First-principles data

BaSrCa2Ti4O12 (space group #139), +2% equibiaxial strain in (001) / rigid-ion Morse (force field) / cell volume per atom: 12 Å^3/atom
double perovskite Ba2CoMoO6 / LAK / cell volume per atom: 14 Å^3/atom; vs measured: volume 13.22 Å³/atom (diffraction)
orthorhombic perovskite KNbO3, -0.75% equibiaxial strain in (100) / DFT-PBEsol / cell volume per atom: 13 Å^3/atom; vs measured: unstrained KNbO3 (Amm2): volume 12.94 Å³/atom (diffraction)
NbSb2 (space group C2/m), +0.8% biaxial strain in the (010) plane / DFT-r2SCAN / cell volume per atom: 23 Å^3/atom; vs measured: unstrained NbSb2 (C2/m): volume 22.25 Å³/atom (130 K, diffraction)
Ru3Cu4Al3 (space group #6) / DFT-PBEsol / cell volume per atom: 13 Å^3/atom
NbWC (space group #156), ε_[11-20] = +1%, uniaxial / vdW-DF-C09 / cell volume per atom: 13 Å^3/atom
In2Ga2Al3P7 (space group #119), ε_[001] = -2%, uniaxial / DFT-PBEsol / cell volume per atom: 22 Å^3/atom
Ga2AlAs3 (space group #156), +1.5% equibiaxial strain in (0001) / GFN1-xTB (tight binding) / cell volume per atom: 24 Å^3/atom
SiO2 (space group #182), +1.2% equibiaxial strain in (10-10) / DFT (LDA) / cell volume per atom: 15 Å^3/atom; vs measured: unstrained SiO2 (P3221): volume 12.54 Å³/atom (diffraction)
Hg4TeSeS2 (space group #8) / SevenNet-l3i5 (machine-learned potential) / cell volume per atom: 30 Å^3/atom
Sn3GeO8 (space group #71) / DFT-PBE / cell volume per atom: 12 Å^3/atom
HfTaSiGe (space group #25), at a pressure of 16 GPa / PET-OMAD-S (machine-learned potential) / cell volume per atom: 15 Å^3/atom
Zr2NbCN2 (space group #6) / MACE-MPA-0 (machine-learned potential) / cell volume per atom: 13 Å^3/atom
rhombohedral Sb (space group R-3m) / revTPSS / cell volume per atom: 30 Å^3/atom; vs measured: volume 30.14 Å³/atom (diffraction)
15R-SiC / Tersoff (force field) / cell volume per atom: 10 Å^3/atom; vs measured: SiC (P3m1): volume 10.35 Å³/atom (diffraction)
ilmenite-type CoTiO3, +3% equibiaxial strain in (10-10) / DFT-PBE / cell volume per atom: 11 Å^3/atom; vs measured: unstrained CoTiO3 (R-3): volume 10.31 Å³/atom (diffraction)
Ag5MnAsO6 (space group #163) / PBE+U / cell volume per atom: 13 Å^3/atom
LaYB6C6 (space group #160) / DFT-PBEsol / cell volume per atom: 10 Å^3/atom
TaSbO5 (space group I4mm), at 7.5 GPa / DFT-PBEsol / cell volume per atom: 18 Å^3/atom
GaAlP2 (space group #115), -0.5% equibiaxial strain in (001) / DFT-PBE / cell volume per atom: 21 Å^3/atom
Ta2ReMoP4 (space group #156) / PET-OMat-S (machine-learned potential) / cell volume per atom: 15 Å^3/atom
InGaO3 (space group #8), -1.5% equibiaxial strain in (100) / PET-OMAD-S (machine-learned potential) / cell volume per atom: 12 Å^3/atom; vs measured: unstrained InGaO3 (P63/mmc): volume 11.42 Å³/atom (diffraction)
Zr2SSe3 (space group #5) / MACE-MPA-0 (machine-learned potential) / cell volume per atom: 35 Å^3/atom
Hf2TiS6 (space group #12) / DFT (LDA) / cell volume per atom: 19 Å^3/atom